DFT results

B$_{2}$AsBi in No. 160, -2% uniaxial strain along [11-20] by GGA-PBEsol -> strain energy 4.432 meV per atom, applied uniaxial stress (σ > 0 for tension) -4.186 GPa
FeCo$_{2}$Ni$_{2}$ in No. 160 by MEAM (force field) -> bulk modulus 209 GPa
AlB2N3 in P63mc by LDA -> calculated smallest valence-to-conduction band gap at the same k-point 5.099 eV
C$_{50}$H$_{60}$N$_{4}$S$_{2}$ in No. 2, at 4 GPa by PET-OMat-S+D3(BJ) (machine-learned potential) -> average volume per atom 7.5 Å^3/atom; vs observed: C50H60N4S2 (P-1) at ambient pressure: volume 9.71 Å³/atom (293 K, diffraction)
Mg$_{2}$CuGaSe$_{4}$ in No. 82, at 6 GPa by HSE -> average volume per atom 22.1 Å^3/atom
spinel ZnGa2O4 in Fd-3m, +1.5% biaxial strain in the (001) plane, other dimensions held by M08-HX -> calculated smallest valence-to-conduction band gap at the same k-point 7.874 eV
GaB2As3 in P63mc, -0.5% biaxial strain in the (0001) plane by r²SCAN (remark: doubtful: the gap is so narrow that the bands may be crossed or inverted) -> calculated smallest valence-to-conduction band gap at the same k-point 0.470 eV
NiGeO$_{3}$ in No. 148 by SevenNet-0 (machine-learned potential) -> bulk modulus 172 GPa
Rb$_{2}$CuNiCl$_{6}$ in No. 164 by GGA-PBEsol -> net magnetization 0.20 μB per atom
ordered SrAuP$_{0.5}$As$_{0.5}$ in No. 187 by PBEsol+D3 -> average volume per atom 22.9 Å^3/atom
MnBAsO in No. 26, at 3 GPa by HSE12 -> calculated electronic band gap 0.00 eV
hcp Fe in No. 194, +3% uniaxial strain along [1-100] by HSEsol -> electronic DOS in a window of about ±0.2 eV centered on the Fermi energy 0.807 states/eV per atom, ⟨v$_{F}$⟩ 5.215 10⁵ m/s, strain energy 15.76 meV per atom, applied uniaxial stress (σ > 0 for tension) 17.01 GPa
ordered Cd$_{0.75}$Hg$_{0.25}$Se$_{0.25}$Te$_{0.75}$ in No. 156 by GGA-PBEsol -> a 4.525 Å, lattice parameter c 14.80 Å, mass density 6.324 g/cc, nearest-neighbor distance averaged over all atoms 2.747 Å
Cu3BrI2 in Imm2 by TASK -> calculated electronic band gap 2.20 eV
Ba$_{3}$Sr$_{2}$CaPd$_{3}$Ag$_{3}$ in No. 5, +2% biaxial strain in the (100) plane by r²SCAN -> average volume per atom 31.4 Å^3/atom
Cr$_{2}$Pt$_{9}$Cu in No. 139, I4/mmm order with 56% unlike pairs by MACE-MPA-0 (machine-learned potential) -> E$_{form}$ -0.21 eV atom⁻¹
KPuCO$_{5}$ in No. 194 by r²SCAN -> E$_{form}$ -2.49 eV atom⁻¹
Ba$_{2}$CoAgN in No. 123 by r²SCAN -> bulk modulus 61 GPa
C$_{18}$H$_{16}$S$_{2}$ in No. 14, at 3 GPa by HSEsol -> calculated smallest valence-to-conduction band gap at the same k-point 3.277 eV
Ti$_{2}$RuNi$_{2}$Pt$_{5}$ in No. 123 by r2SCAN+rVV10 -> electronic DOS in a window of about ±0.2 eV centered on the Fermi energy 0.918 states/eV per atom, near-E$_{F}$ spin polarization -34.23 %, maximum local spin moment 0.781 μB
CrRh$_{2}$Pb in No. 139, on the lattice of CrRh2Sn by GGA-PBEsol -> calculated electronic band gap 0.00 eV
LaYIn$_{2}$O$_{6}$ in No. 123 by r²SCAN -> E$_{form}$ -2.39 eV atom⁻¹
Fe4Pt3Pd in C2/m by PET-OMat-S (machine-learned potential) -> E$_{form}$ -0.19 eV atom⁻¹
LaYNi$_{2}$Ge$_{4}$ in No. 38 by PET-OMAD-S (machine-learned potential) -> average volume per atom 18.0 Å^3/atom
Ta$_{3}$Nb$_{4}$ in No. 139 by MACE-MPA-0 (machine-learned potential) (remark: without LO-TO splitting) -> highest Γ-point phonon frequency 195 cm⁻¹
ordered Na$_{0.5}$Li$_{0.5}$RuS$_{3}$ in No. 5 by HSE -> calculated smallest valence-to-conduction band gap at the same k-point 1.339 eV
CoCu in No. 164, at 10 GPa by PET-OMat-S (machine-learned potential) -> average volume per atom 10.7 Å^3/atom
InMn$_{2}$Rh$_{3}$ in No. 123, -1.6% uniaxial strain along [001] by GGA-PBEsol -> a 3.069 Å, lattice parameter c 9.069 Å, mass density 10.37 g/cc, nearest-neighbor distance averaged over all atoms 2.620 Å, minimum first-shell coordination distance d$_{min}$ of In 2.742 Å, distance from In to its farthest first-shell neighbor 3.095 Å
LaPbO$_{2}$Br in No. 107 by r²SCAN -> electron effective mass m* 0.47 m_0
ordered Sr$_{0.2}$Ca$_{0.8}$Ag in No. 123, +0.5% biaxial strain in the (001) plane by r²SCAN -> a 3.770 Å, lattice parameter c 18.39 Å, mass density 5.002 g/cc, nearest-neighbor distance averaged over all atoms 3.211 Å, minimum first-shell coordination distance d$_{min}$ of Sr 3.394 Å, distance from Sr to its farthest first-shell neighbor 3.805 Å
Fe$_{2}$Ga$_{3}$ in No. 164 by r²SCAN -> average volume per atom 14.8 Å^3/atom
UNi$_{4}$In in No. 216, +1.5% uniaxial strain along [110] by LDA -> net magnetization 0.00 μB per atom